According to DFT-HSE06, BaAu2P4 (space group No. 70) has a volume per atom of 23.4 A^3/atom. Experimentally, BaAu2P4 (Fddd) has a volume of 22.54 Å³/atom (293 K, diffraction).
According to DFT (LDA), TiP2O6F2 (space group P-3) has a volume per atom of 11.9 A^3/atom.
According to r2SCAN+rVV10, GaSiTe (space group C2/m) has a volume per atom of 26.6 A^3/atom.
According to DFT-r2SCAN, fluorite cadmium fluoride has a volume per atom of 13.1 A^3/atom. When CdF2 (Fm-3m) is measured, the volume is 13.03 Å³/atom (diffraction).
At the HSEsol level, Ti2RuZn (space group P4/mmm) shows a volume per atom of 14.4 A^3/atom.
According to BEEF-vdW, Sc2Zr3N4 (space group P-3m1) has a volume per atom of 13.3 A^3/atom.
According to DFT-PBEsol, Sr2BiO2 (space group No. 139) has a volume per atom of 22.6 A^3/atom.
According to DFT-PBEsol, Cs2ThBr5I (space group No. 107) has a volume per atom of 40.0 A^3/atom.
According to DFT-PBEsol, Mg2LaPt2 (space group I4/mmm) has a volume per atom of 20.7 A^3/atom.
At the PET-OMat-S (machine-learned potential) level, ReAlPb (space group No. 107) shows a volume per atom of 18.1 A^3/atom.
At the LAK level, BaMgAl3 (space group No. 119) shows a volume per atom of 25.2 A^3/atom.
At the r2SCAN+D3(BJ)-ATM level, Fr2NaGaCl6 (space group No. 225) shows a volume per atom of 28.0 A^3/atom.
According to DFT-r2SCAN, Sc2InAlN4 (space group R-3m) (+0.75% biaxial strain in the (0001) plane) has a volume per atom of 11.1 A^3/atom.
According to DFT-PBEsol, Sr4MgSe5 (space group R-3m) has a volume per atom of 27.7 A^3/atom.
At the rev-vdW-DF2 level, NbTi2Mo (space group No. 225) shows a volume per atom of 16.3 A^3/atom.
At the r2SCAN+rVV10 level, ordered Hf0.5Zr0.25Ti0.25O2 (space group No. 35) ((001) plane strained biaxially by -2.4%) shows a volume per atom of 11.6 A^3/atom.